## tetrataenite (NiFe), +2% biaxial strain in the (001) plane, other dimensions held
DFT-PBEsol results
remark: without LO-TO splitting
highest Γ-point phonon frequency: 281 cm⁻¹

## SrO2 (I4/mmm)
GW (G₀W₀@PBE) results
computed lowest direct band-gap energy E_dir: 5.066 eV

## monoclinic ordered W0.125Mo0.875 (P2/m)
PET-OMat-S (machine-learned potential) results
formation energy per atom: 0.00 eV/atom

## trigonal MoRu2Ir2Al4 (P3m1), +1.5% uniaxial strain along [0001]
DFT-r2SCAN results
unit-cell parameter a: 4.062 Å
cell parameter along the c axis: 10.64 Å
density: 8.635 g cm⁻³
mean nearest-neighbor separation: 2.490 Å
shortest Mo–X distance (X in the first shell): 2.491 Å
distance from Mo to its farthest first-shell neighbor: 2.686 Å

## MnTa2W2Cr (C2/m)
DFT-r2SCAN results
remark: doubtful
formation energy per atom: 0.05 eV/atom

## hexagonal AgCu2Al (P-6m2)
DFT-PBEsol results
formation energy per atom: -0.03 eV/atom

## PbSrTi2O6 (P4mm)
DFT-PBE results
lowest ω_opt(Γ) (< 0 if imaginary): -47.77 cm⁻¹
average electronic part of the relative permittivity: 6.536
directionally averaged long-wavelength refractive index: 2.557
birefringence n_∥ − n_⊥ relative to the optic axis: -0.182
experiment: Pb0.5Sr0.5TiO3 (alloy): refractive index = 2.27 (film, at 532 nm)

## GaAlPSb (R3m), -1% biaxial strain in the (0001) plane
DFT-PBE results
lowest ω_opt(Γ) (< 0 if imaginary): 69.58 cm⁻¹

## trigonal Cu2GaScO4 (P-3m1)
PBEsol0 results
computed VBM–CBM gap: 3.21 eV

## trigonal ordered ZnS0.5Se0.5 (P3m1), -0.5% biaxial strain in the (0001) plane
PBE+U results
volume per atom: 21.3 Å³ per atom

## monoclinic Cu2InGaO4 (P2/m)
MACE-MPA-0 (machine-learned potential) results
remark: without LO-TO splitting
highest Γ-point phonon frequency: 626 cm⁻¹

## monoclinic ZnGa6SiN8 (Pm), at 3 GPa
DFT-PBEsol results
computed lowest direct band-gap energy E_dir: 1.729 eV

## tetragonal PbSi2Ge3 (I-4m2), on the lattice of SnSi2Ge3
MACE-MPA-0 (machine-learned potential) results
lowest ω_opt(Γ) (< 0 if imaginary): 54.85 cm⁻¹

## monoclinic La2Si2O7 (P2_1/m), +1.5% biaxial strain in the (001) plane, other dimensions held
DFT-r2SCAN results
computed VBM–CBM gap: 5.40 eV

## MgHfBi2 (R-3m)
DFT-PBE results
remark: without LO-TO splitting
highest Γ-point phonon frequency: 185 cm⁻¹

## tetragonal HfGe3O8 (P-42m)
DFT-PBEsol results
remark: doubtful
static dielectric constant: 28.8

## orthorhombic Pd2Au (Cmcm), at 8 GPa
WC results
N(E) within ~0.2 eV of E_F: 1.197 states/eV per atom

## hexagonal Bi (P6_3/mmc)
PET-OMat-S (machine-learned potential) results
relative total energy (R-3m phase taken as zero): 199.8 meV per atom

## orthorhombic Nb2CuAl (Pmmm), -0.5% biaxial strain in the (001) plane
DFT (LDA) results
remark: doubtful
mean Fermi velocity ⟨v_F⟩: 3.541 10⁵ m/s

## orthorhombic ordered Ge0.125Si0.875 (Amm2), +1% uniaxial strain along [001], other dimensions held
Tersoff (force field) results
remark: without LO-TO splitting
highest Γ-point phonon frequency: 521 cm⁻¹

## TiCrN2 (P-3m1), +1% biaxial strain in the (0001) plane, other dimensions held
DFT-PBEsol results
mean nearest-neighbor separation: 2.071 Å
shortest Ti–X distance (X in the first shell): 2.094 Å
distance from Ti to its farthest first-shell neighbor: 2.116 Å

## Sn3Si (R3m)
DFT-PBE results
volume per atom: 32.3 Å³ per atom

## WC-type MoC
PET-OMat-S (machine-learned potential) results
remark: without LO-TO splitting
highest Γ-point phonon frequency: 584 cm⁻¹

## trigonal WMoSTe3 (P3m1), -1% uniaxial strain along [1-100]
rVV10 results
elastic strain energy: 1.004 meV per atom
uniaxial normal stress (compression negative): -1.327 GPa

## hexagonal ordered MnSb0.5As0.5 (P-6m2)
PET-OMat-S (machine-learned potential) results
formation energy per atom: -0.11 eV/atom

## HgS (Cmc21)
DFT-PBE results
density: 7.146 g cm⁻³
mean nearest-neighbor separation: 2.595 Å
unit-cell parameter a: 4.245 Å
lattice parameter b: 7.352 Å
cell parameter along the c axis: 6.928 Å
average nearest-neighbor distance at the 4-coordinate Hg site: 2.599 Å
experiment: HgS (phase not stated): density = 8.1 g/cm³ (given as specific gravity)

## chalcopyrite MgSiAs2
WC results
m_e*: 0.34 m_0

## orthorhombic PbSiGe6 (Amm2)
DFT-PBE results
remark: doubtful: the k-mesh, or the interpolation on it, may be too coarse
N(E) within ~0.2 eV of E_F: 0.083 states/eV per atom

## MoAg (Cmmm), +2% biaxial strain in the (100) plane, other dimensions held
DFT-PBEsol results
N(E) within ~0.2 eV of E_F: 0.753 states/eV per atom
mean Fermi velocity ⟨v_F⟩: 5.211 10⁵ m/s

## monoclinic Hg3Bi2S2Cl8 (C2/m)
PET-OMAD-S+D3(BJ) (machine-learned potential) results
volume per atom: 25.1 Å³ per atom
experiment: volume = 26.40 Å³/atom (293 K, diffraction)

## Li2SrGa2 (I4/mmm)
DFT-PBEsol results
formation energy per atom: -0.30 eV/atom

## trigonal Pb2GeS2Se (P3m1)
PET-OMAD-S (machine-learned potential) results
remark: without LO-TO splitting
highest Γ-point phonon frequency: 237 cm⁻¹